## Y2Ga3AlN6 [P3m1], on the lattice of Sc2Ga3AlN6
PBEsol results
computed smallest direct gap: 1.079 eV

## rhombohedral lanthanum lutetium aluminum oxide (LaLuAl2O6) [R32]
HSE06 results
computed smallest direct gap: 6.733 eV

## Mg3Zn2S5 [I4/mmm], at 20 GPa
PBE results
computed smallest direct gap: 1.605 eV

## tetragonal magnesium tin zinc oxide (MgSnZnO3) [P4mm]
rev-vdW-DF2 results
computed smallest direct gap: 1.641 eV

## rhombohedral calcium bismuth tin oxide (CaBi2SnO6) [R-3], biaxially strained by -0.75% in the (0001) plane
HSE06 results
computed smallest direct gap: 3.901 eV

## CsKSnCl6 [F-43m]
PBE results
computed smallest direct gap: 2.481 eV

## ScCl3 [R-3]
GW (G₀W₀@PBE) results
computed smallest direct gap: 6.670 eV

## rhombohedral ordered Mg0.5Zn0.5Se [R3m]
HSE06@PBE results
computed smallest direct gap: 2.465 eV

## rhombohedral ordered Ga0.2Al0.8P0.8As0.2 [R3m]
WC results
computed smallest direct gap: 1.745 eV

## SnGeO4 [Cmmm]
AM05 results
computed smallest direct gap: 1.018 eV

## tetragonal lanthanum lutetium oxide [I4/mcm]
PBEsol results
remark: doubtful
computed smallest direct gap: 2.931 eV
experiment: LaLuO3 (perovskite, Pnma): optical gap = 5.6 eV

## monoclinic tin zinc oxide (Sn3ZnO4) [Cm]
PBE results
computed smallest direct gap: 1.293 eV

## orthorhombic potassium tantalum vanadium oxide (K2TaVO6) [Amm2]
HSE06 results
computed smallest direct gap: 3.746 eV

## monoclinic ordered Mg0.25Cd0.5Zn0.25O [Pm], shear strain of +5.4% between the [100] and [010] directions
RPBE results
computed smallest direct gap: 0.708 eV

## YScGaN3 [I4mm]
PBEsol results
computed smallest direct gap: 0.614 eV

## rhombohedral ordered SnHf0.5Zr0.5O3 [R3m], 6 GPa
HSE06@PBE results
computed smallest direct gap: 3.588 eV

## β-germanium(IV) nitride [P6_3/m]
B3LYP results
computed smallest direct gap: 4.046 eV

## trigonal gallium aluminum phosphide (GaAl2P3) [P3m1]
HSE06 results
computed smallest direct gap: 3.027 eV

## rhombohedral yttrium scandium indium nitride (YSc2In2N5) [R-3m]
PBE results
computed smallest direct gap: 1.198 eV

## tetragonal yttrium indium aluminum nitride (YInAlN3) [I4mm], 7.5 GPa
PBE0@PBE results
computed smallest direct gap: 2.877 eV

## Sc2SeTe2, sheet, +3% uniaxial strain in its plane, at right angles to a shortest lattice vector
PBE results
computed smallest direct gap: 1.012 eV

## trigonal ordered Mg0.5Zn0.5O [P3m1]
HSE06 results
computed smallest direct gap: 3.412 eV
experiment: Mg0.5Zn0.5O (alloy, P63mc): band gap = 4.5 eV (film)

## trigonal scandium indium gallium oxide (ScInGa2O6) [P-3m1], shear strain of +3% between the [0001] and [1-100] directions
PBE results
computed smallest direct gap: 2.077 eV

## PbHgS2 [P3m1], on the lattice of PbCdS2
r2SCAN results
remark: doubtful
computed smallest direct gap: 1.134 eV

## Mg4GeSiO8 [P3m1], +1.5% biaxial strain in the (10-10) plane
WC results
computed smallest direct gap: 3.742 eV

## orthorhombic ZnCd2S2Se [Imm2], ε_[010] = -3.6%, uniaxial
PW91 results
computed smallest direct gap: 1.071 eV

## monoclinic MgGeZn2O4 [Pm], lattice parameters set to MgCdZn2O4 values
RPBE results
computed smallest direct gap: 2.065 eV

## trigonal Sc2Ge2Te5 [P-3m1], +1% biaxial strain parallel to (11-20), zero out-of-plane strain
HSE06 results
computed smallest direct gap: 1.147 eV

## tetragonal barium triselenide [P-42_1m], biaxially strained by +2.25% in the (001) plane
vdW-DF-cx results
computed smallest direct gap: 1.078 eV
experiment: unstrained BaSe3 (P-421m): smallest direct gap = 1.7 eV (powder, optical absorption edge)

## Al2PAs [R3m], -3% biaxial strain in the (0001) plane
HSE06 results
computed smallest direct gap: 2.834 eV

## monoclinic hafnium platinum selenide (HfPtSe4) [P2/m], biaxially strained by +1.2% in the (100) plane
rev-vdW-DF2 results
remark: doubtful: the gap is so narrow that the bands may be crossed or inverted
computed smallest direct gap: 0.567 eV

## hexagonal magnesium zinc oxide (MgZn2O3) [P6_3mc], 3 GPa
HSE06@PBE results
computed smallest direct gap: 3.259 eV
experiment: MgZn2O3 (alloy, P63mc): band gap = 3.99 eV (film, optical transmission)